Simulation summary

Calculations on ScAlTeO6 (P-31c) with HSE yield a lattice thermal conductivity along a at 300 K by the Boltzmann equation in HSE06 of 14.16 W/(m K), a lattice thermal conductivity along b at 300 K by the Boltzmann equation in HSE06 of 14.16 W/(m K), a lattice thermal conductivity along c at 300 K by the Boltzmann equation in HSE06 of 10.26 W/(m K), a free path beyond which half of the heat is carried at 300 K by the Boltzmann equation in HSE06 of 45.3 nm, a mean lattice thermal conductivity with one isotope of each element at 300 K by the Boltzmann equation in HSE06 of 13.08 W/(m K) and a share of the heat-carrying phonons' scattering that is by four-phonon collisions at 300 K by the Boltzmann equation in HSE06 of 2.3 %.
Calculations on Pt2GeP2S (Pca2_1) with HSE yield a lattice thermal conductivity along a at 300 K by the Boltzmann equation in HSE06 of 37.97 W/(m K), a lattice thermal conductivity along b at 300 K by the Boltzmann equation in HSE06 of 32.32 W/(m K), a lattice thermal conductivity along c at 300 K by the Boltzmann equation in HSE06 of 41.15 W/(m K), a free path beyond which half of the heat is carried at 300 K by the Boltzmann equation in HSE06 of 273.3 nm, a mean lattice thermal conductivity with one isotope of each element at 300 K by the Boltzmann equation in HSE06 of 38.53 W/(m K) and a share of the heat-carrying phonons' scattering that is by four-phonon collisions at 300 K by the Boltzmann equation in HSE06 of 2.4 %.
With HSE, we obtain for BeB2S4 (Pc) a lattice thermal conductivity along a at 300 K by the Boltzmann equation in HSE06 of 43.39 W/(m K), a lattice thermal conductivity along b at 300 K by the Boltzmann equation in HSE06 of 49.30 W/(m K), a lattice thermal conductivity along c at 300 K by the Boltzmann equation in HSE06 of 59.10 W/(m K), a free path beyond which half of the heat is carried at 300 K by the Boltzmann equation in HSE06 of 214.2 nm, a mean lattice thermal conductivity with one isotope of each element at 300 K by the Boltzmann equation in HSE06 of 52.34 W/(m K) and a share of the heat-carrying phonons' scattering that is by four-phonon collisions at 300 K by the Boltzmann equation in HSE06 of 2.4 %.
In the lab, TiO2 (P42/mnm) shows a thermal conductivity of 6.5 W/(m K) (in the basal plane, 295 K, time-domain thermoreflectance). In the lab, TiO2 (rutile, P42/mnm) shows a thermal conductivity of 10 W/(m K) (along c, 300 K). Calculations on ramsdellite-type TiO2 with HSE yield a lattice thermal conductivity along a at 300 K by the Boltzmann equation in HSE06 of 4.13 W/(m K), a lattice thermal conductivity along b at 300 K by the Boltzmann equation in HSE06 of 9.17 W/(m K), a lattice thermal conductivity along c at 300 K by the Boltzmann equation in HSE06 of 4.32 W/(m K), a free path beyond which half of the heat is carried at 300 K by the Boltzmann equation in HSE06 of 20.9 nm, a mean lattice thermal conductivity with one isotope of each element at 300 K by the Boltzmann equation in HSE06 of 5.89 W/(m K) and a share of the heat-carrying phonons' scattering that is by four-phonon collisions at 300 K by the Boltzmann equation in HSE06 of 13.5 %.
With HSE, we obtain for CaMg2(PO4)2 (P-3) a lattice thermal conductivity along a at 300 K by the Boltzmann equation in HSE06 of 3.38 W/(m K), a lattice thermal conductivity along b at 300 K by the Boltzmann equation in HSE06 of 3.38 W/(m K), a lattice thermal conductivity along c at 300 K by the Boltzmann equation in HSE06 of 2.96 W/(m K), a free path beyond which half of the heat is carried at 300 K by the Boltzmann equation in HSE06 of 13.8 nm, a mean lattice thermal conductivity with one isotope of each element at 300 K by the Boltzmann equation in HSE06 of 3.26 W/(m K) and a share of the heat-carrying phonons' scattering that is by four-phonon collisions at 300 K by the Boltzmann equation in HSE06 of 25.6 %.
Calculations on SnGe2Si (I-42d) with HSE yield a lattice thermal conductivity along a at 300 K by the Boltzmann equation in HSE06 of 31.46 W/(m K), a lattice thermal conductivity along b at 300 K by the Boltzmann equation in HSE06 of 31.46 W/(m K), a lattice thermal conductivity along c at 300 K by the Boltzmann equation in HSE06 of 27.20 W/(m K), a free path beyond which half of the heat is carried at 300 K by the Boltzmann equation in HSE06 of 450.1 nm, a mean lattice thermal conductivity with one isotope of each element at 300 K by the Boltzmann equation in HSE06 of 34.40 W/(m K) and a share of the heat-carrying phonons' scattering that is by four-phonon collisions at 300 K by the Boltzmann equation in HSE06 of 8.2 %.
Calculations on Mg4HgS5 (R3m) with HSE yield a lattice thermal conductivity along a at 300 K by the Boltzmann equation in HSE06 of 10.69 W/(m K), a lattice thermal conductivity along b at 300 K by the Boltzmann equation in HSE06 of 10.69 W/(m K), a lattice thermal conductivity along c at 300 K by the Boltzmann equation in HSE06 of 1.49 W/(m K), a free path beyond which half of the heat is carried at 300 K by the Boltzmann equation in HSE06 of 24.4 nm, a mean lattice thermal conductivity with one isotope of each element at 300 K by the Boltzmann equation in HSE06 of 7.94 W/(m K) and a share of the heat-carrying phonons' scattering that is by four-phonon collisions at 300 K by the Boltzmann equation in HSE06 of 18.1 %.
With HSE, we obtain for MoGeAs (C2/m) (remark: without scattering by electrons) a lattice thermal conductivity along a at 300 K by the Boltzmann equation in HSE06 of 13.41 W/(m K), a lattice thermal conductivity along b at 300 K by the Boltzmann equation in HSE06 of 13.77 W/(m K), a lattice thermal conductivity along c at 300 K by the Boltzmann equation in HSE06 of 10.97 W/(m K), a mean lattice thermal conductivity with one isotope of each element at 300 K by the Boltzmann equation in HSE06 of 13.09 W/(m K) and a lattice thermal conductivity in its best direction at 300 K by the Boltzmann equation in HSE06 of 13.77 W/(m K).
With HSE, we obtain for TiGe7O16 (P2/m) a lattice thermal conductivity along a at 300 K by the Boltzmann equation in HSE06 of 20.19 W/(m K), a lattice thermal conductivity along b at 300 K by the Boltzmann equation in HSE06 of 40.81 W/(m K), a lattice thermal conductivity along c at 300 K by the Boltzmann equation in HSE06 of 23.38 W/(m K), a free path beyond which half of the heat is carried at 300 K by the Boltzmann equation in HSE06 of 53.2 nm, a mean lattice thermal conductivity with one isotope of each element at 300 K by the Boltzmann equation in HSE06 of 29.13 W/(m K) and a share of the heat-carrying phonons' scattering that is by four-phonon collisions at 300 K by the Boltzmann equation in HSE06 of 4.1 %.
Calculations on GaCrF6 (Imma) with HSE (remark: without scattering by spins) yield a lattice thermal conductivity along a at 300 K by the Boltzmann equation in HSE06 of 7.32 W/(m K), a lattice thermal conductivity along b at 300 K by the Boltzmann equation in HSE06 of 7.27 W/(m K), a lattice thermal conductivity along c at 300 K by the Boltzmann equation in HSE06 of 6.99 W/(m K), a mean lattice thermal conductivity with one isotope of each element at 300 K by the Boltzmann equation in HSE06 of 7.21 W/(m K) and a lattice thermal conductivity in its best direction at 300 K by the Boltzmann equation in HSE06 of 7.32 W/(m K).
Calculations on MgS (P63mc) with HSE yield a lattice thermal conductivity along a at 300 K by the Boltzmann equation in HSE06 of 32.46 W/(m K), a lattice thermal conductivity along b at 300 K by the Boltzmann equation in HSE06 of 32.46 W/(m K), a lattice thermal conductivity along c at 300 K by the Boltzmann equation in HSE06 of 27.81 W/(m K), a free path beyond which half of the heat is carried at 300 K by the Boltzmann equation in HSE06 of 63.5 nm, a mean lattice thermal conductivity with one isotope of each element at 300 K by the Boltzmann equation in HSE06 of 32.67 W/(m K) and a share of the heat-carrying phonons' scattering that is by four-phonon collisions at 300 K by the Boltzmann equation in HSE06 of 11.8 %.
Calculations on InGa5N6 (R3) with HSE yield a lattice thermal conductivity along a at 300 K by the Boltzmann equation in HSE06 of 89.02 W/(m K), a lattice thermal conductivity along b at 300 K by the Boltzmann equation in HSE06 of 89.02 W/(m K), a lattice thermal conductivity along c at 300 K by the Boltzmann equation in HSE06 of 84.09 W/(m K), a free path beyond which half of the heat is carried at 300 K by the Boltzmann equation in HSE06 of 512.0 nm, a mean lattice thermal conductivity with one isotope of each element at 300 K by the Boltzmann equation in HSE06 of 95.61 W/(m K) and a share of the heat-carrying phonons' scattering that is by four-phonon collisions at 300 K by the Boltzmann equation in HSE06 of 3.6 %.
Calculations on Mg5SeS4 (I4/mmm) with HSE yield a lattice thermal conductivity along a at 300 K by the Boltzmann equation in HSE06 of 7.88 W/(m K), a lattice thermal conductivity along b at 300 K by the Boltzmann equation in HSE06 of 7.88 W/(m K), a lattice thermal conductivity along c at 300 K by the Boltzmann equation in HSE06 of 5.34 W/(m K), a free path beyond which half of the heat is carried at 300 K by the Boltzmann equation in HSE06 of 31.6 nm, a mean lattice thermal conductivity with one isotope of each element at 300 K by the Boltzmann equation in HSE06 of 7.17 W/(m K) and a share of the heat-carrying phonons' scattering that is by four-phonon collisions at 300 K by the Boltzmann equation in HSE06 of 13.6 %.
Calculations on Cs2BiSb (P2_12_12_1) with HSE yield a lattice thermal conductivity along a at 300 K by the Boltzmann equation in HSE06 of 0.13 W/(m K), a lattice thermal conductivity along b at 300 K by the Boltzmann equation in HSE06 of 0.27 W/(m K), a lattice thermal conductivity along c at 300 K by the Boltzmann equation in HSE06 of 0.15 W/(m K), a free path beyond which half of the heat is carried at 300 K by the Boltzmann equation in HSE06 of 3.6 nm, a mean lattice thermal conductivity with one isotope of each element at 300 K by the Boltzmann equation in HSE06 of 0.18 W/(m K) and a share of the heat-carrying phonons' scattering that is by four-phonon collisions at 300 K by the Boltzmann equation in HSE06 of 16.9 %.
With HSE, we obtain for Mg6SeS5 (C2/m) a lattice thermal conductivity along a at 300 K by the Boltzmann equation in HSE06 of 6.02 W/(m K), a lattice thermal conductivity along b at 300 K by the Boltzmann equation in HSE06 of 5.67 W/(m K), a lattice thermal conductivity along c at 300 K by the Boltzmann equation in HSE06 of 6.07 W/(m K), a free path beyond which half of the heat is carried at 300 K by the Boltzmann equation in HSE06 of 38.1 nm, a mean lattice thermal conductivity with one isotope of each element at 300 K by the Boltzmann equation in HSE06 of 5.92 W/(m K) and a share of the heat-carrying phonons' scattering that is by four-phonon collisions at 300 K by the Boltzmann equation in HSE06 of 10.4 %.
With HSE, we obtain for NiSiO3 (C2/c) (remark: without scattering by spins) a lattice thermal conductivity along a at 300 K by the Boltzmann equation in HSE06 of 4.08 W/(m K), a lattice thermal conductivity along b at 300 K by the Boltzmann equation in HSE06 of 3.30 W/(m K), a lattice thermal conductivity along c at 300 K by the Boltzmann equation in HSE06 of 7.68 W/(m K), a mean lattice thermal conductivity with one isotope of each element at 300 K by the Boltzmann equation in HSE06 of 5.12 W/(m K) and a lattice thermal conductivity in its best direction at 300 K by the Boltzmann equation in HSE06 of 7.94 W/(m K).
With HSE, we obtain for Cd2OSe (I-42d) a lattice thermal conductivity along a at 300 K by the Boltzmann equation in HSE06 of 4.32 W/(m K), a lattice thermal conductivity along b at 300 K by the Boltzmann equation in HSE06 of 4.32 W/(m K), a lattice thermal conductivity along c at 300 K by the Boltzmann equation in HSE06 of 3.98 W/(m K), a free path beyond which half of the heat is carried at 300 K by the Boltzmann equation in HSE06 of 64.3 nm, a mean lattice thermal conductivity with one isotope of each element at 300 K by the Boltzmann equation in HSE06 of 4.27 W/(m K) and a share of the heat-carrying phonons' scattering that is by four-phonon collisions at 300 K by the Boltzmann equation in HSE06 of 16.6 %.
Experiment gives NaZnSb (P4/nmm) a thermal conductivity of 1.5 W/(m K) (polycrystal, 100% dense, 295 K, less the electrons' part, total less Wiedemann-Franz part). Calculations on NaZnSb (Pnma) with HSE yield a lattice thermal conductivity along a at 300 K by the Boltzmann equation in HSE06 of 1.06 W/(m K), a lattice thermal conductivity along b at 300 K by the Boltzmann equation in HSE06 of 1.77 W/(m K), a lattice thermal conductivity along c at 300 K by the Boltzmann equation in HSE06 of 1.74 W/(m K), a free path beyond which half of the heat is carried at 300 K by the Boltzmann equation in HSE06 of 9.7 nm, a mean lattice thermal conductivity with one isotope of each element at 300 K by the Boltzmann equation in HSE06 of 1.53 W/(m K) and a share of the heat-carrying phonons' scattering that is by four-phonon collisions at 300 K by the Boltzmann equation in HSE06 of 10.0 %.